HSE06 predicts that Rb2SrSe2O8 (R-3m) has an energy of formation of -1.57 eV/atom.
r2SCAN gives In<sub>2</sub>Cd<sub>2</sub>Ag<sub>2</sub>TeSe<sub>5</sub> (P1) (keeping the Ag<sub>2</sub>Zn<sub>2</sub>In<sub>2</sub>TeSe<sub>5</sub> lattice) a mean distance to the nearest neighbour of 2.565 Å and a mean distance from the Cd site to its 4 nearest neighbours of 2.637 Å.
PET-OMat-S (machine-learned potential) gives Cr<sub>2</sub>MnMo<sub>3</sub>V<sub>6</sub> (Cmmm) (uniaxial [010] strain of +2.4%) a lowest optical phonon at the zone centre (negative if imaginary) of 139.1 cm⁻¹.
r²SCAN+rVV10 gives Ge<sub>2</sub>Bi<sub>2</sub>Se<sub>5</sub> (R3m) an energy of formation of -0.29 eV/atom.
vdW-DF-C09 gives Al<sub>4</sub>InP<sub>4</sub>As (R3m) a hole mass (harmonic mean over directions) of 0.334 m_e.
HSE06 gives In2AlGaSe4 (I-42m) a volume of 26.2 Å³/atom.
r2SCAN gives InCuTi<sub>4</sub>C<sub>2</sub> (P-6m2) a lattice constant a of 3.077 Å, a lattice constant c of 13.62 Å, a density of 5.856 g/cm³ and a mean distance to the nearest neighbour of 2.301 Å.
LDA predicts that Al5P2Sb3 (I-4m2) (remark: doubtful: it includes the strain energy of another functional's geometry) has an energy of formation of -0.28 eV/atom.
AM05+U gives Cd<sub>5</sub>S<sub>2</sub>SeTe<sub>2</sub> (I-4m2) a theoretical smallest direct gap of 0.474 eV.
r2SCAN gives W<sub>4</sub>VTa<sub>3</sub> (P4/mmm) a theoretical band gap of 0.00 eV.
r2SCAN gives wolframite-type MoNiO<sub>4</sub> (under biaxial strain of -1% in the (010) plane) (remark: not the ground state) a lowest optical phonon at the zone centre (negative if imaginary) of 111.3 cm⁻¹.
B3PW91 gives BaScCuS3 (Cmcm) a theoretical smallest direct gap of 2.401 eV. In the lab, BaScCuS3 (Cmcm) shows a band gap of 2.06 eV (powder, diffuse reflection spectroscopy).